DFT results

monoclinic BiSb3STe5 (space group Pm), +2.4% uniaxial strain along [001] | r2SCAN+D3(BJ) | mean atomic volume: 32.5 Å³/atom
tetragonal LuScV2O8 (space group I-4m2) | DFT-PBEsol | theoretical bandgap energy: 2.75 eV
cubic MgScIrNi (space group F-43m) | DFT (LDA) | average DOS within approximately ±0.2 eV of the Fermi level: 0.341 states/eV per atom | Fermi-surface average of vF: 4.167 10⁵ m/s | Drude plasma energy ħω_p averaged over directions: 3.390 eV | direction-averaged ρλ: 22.83 10⁻¹⁶ Ω m²
orthorhombic Sr2Ag (space group Pnnm), at 4 GPa | r2SCAN+SOC | mean atomic volume: 37.0 Å³/atom
Sr2SiO4 (space group Fddd) | r2SCAN+D3(BJ)-ATM | lowest ω_opt(Γ) (< 0 if imaginary): 65.42 cm-1 | relative permittivity εr (electronic contribution, averaged over directions): 2.914 | zero-frequency electronic refractive index (directional average): 1.707 [experiment: Sr2SiO4 (phase not stated): refractive index = 1.7275 (at 589 nm, least principal value)]
rhombohedral Hf3Ge3N8 (space group R-3m) | DFT-PBEsol | E_form: -0.76 eV per atom
K2CaIBr3 (space group Cm) | DFT-PBEsol | E_form: -1.93 eV per atom
rhombohedral Zn5STe4 (space group R3m) | DD-r2SCANH | theoretical bandgap energy: 1.68 eV
β-magnesium silicide | SG4 | mean atomic volume: 21.0 Å³/atom [experiment: volume = 21.34 Å³/atom (diffraction)]
Sn4Se2STe (space group Cmmm) | SevenNet-l3i5 (machine-learned potential) | mean atomic volume: 28.1 Å³/atom
K4SeSO6 (space group P3m1), -2% biaxial strain in the (0001) plane | PET-MAD-S 1.6 (machine-learned potential) | strain energy per atom: 3.083 meV atom⁻¹ | avg. in-plane stress (+ = tension): -1.361 GPa
orthorhombic strontium orthostannate (space group Cmce), at 2.5 GPa | DFT-HSE06 | longest O–neighbour distance in the first coordination sphere: 2.045 Å | (V − V0)/V0: -1.925 %
cubic aluminum nitride (space group F-43m), -1% biaxial strain in the (001) plane | HSE03 | theoretical smallest direct gap: 5.400 eV [experiment: AlN (F-43m): smallest direct gap = 5.93 eV (film, spectroscopic ellipsometry)]
cubic Be5Zn (space group F-43m) | TPSS | theoretical bandgap energy: 0.00 eV
Ni3Se4O2 (space group R3) | PBEsol+DMFT | largest long-lived d-shell local moment in the paramagnetic state: 0.159 μ_B | maximum short-time (τ = 0) d-shell moment: 1.050 μ_B | effective mass enhancement: 1.394
rhombohedral Cs2FCl (space group R-3m) | DFT-PBEsol | single-crystal elastic constant C33: 29.16 GPa | single-crystal elastic constant C44: 12.80 GPa | Poisson's ratio (Hill): 0.313 | isotropic aggregate VP: 2.718 km/s | polycrystalline transverse sound velocity: 1.417 km/s | θD^el: 147.4 K
tetragonal B2AsN (space group P-4m2), +1.5% biaxial strain in the (001) plane, other dimensions held | DFT-PBEsol | theoretical bandgap energy: 0.00 eV
orthorhombic HfTi2Sn (space group Pmmm) | DFT-PBEsol | lowest ω_opt(Γ) (< 0 if imaginary): 108.9 cm-1 | e-ph coupling constant: 0.571 | mean free path of electrons at room temperature: 2.694 nm
ZrPtZnIn (space group F-43m) | SevenNet-l3i5 (machine-learned potential) | E_form: -0.54 eV per atom
orthorhombic WMoRu2 (space group Cmmm) | MS2 | theoretical bandgap energy: 0.00 eV
trigonal AcCuSeO6 (space group P312), on the lattice of AcCuTeO6 | DFT-r2SCAN | lowest ω_opt(Γ) (< 0 if imaginary): 90.25 cm-1
monoclinic InGaS2Te (space group Cc) | optPBE-vdW | mean atomic volume: 29.7 Å³/atom
monoclinic IrAgCu3 (space group Cm) | DFT-r2SCAN | average DOS within approximately ±0.4 eV of the Fermi level: 0.519 states/eV per atom | ω_max(Γ) of the simulation cell: 257.8 cm-1
tetragonal LiLuOS (space group P4/nmm), on the lattice of LiLaOS | DFT-HSE06 | theoretical bandgap energy: 3.58 eV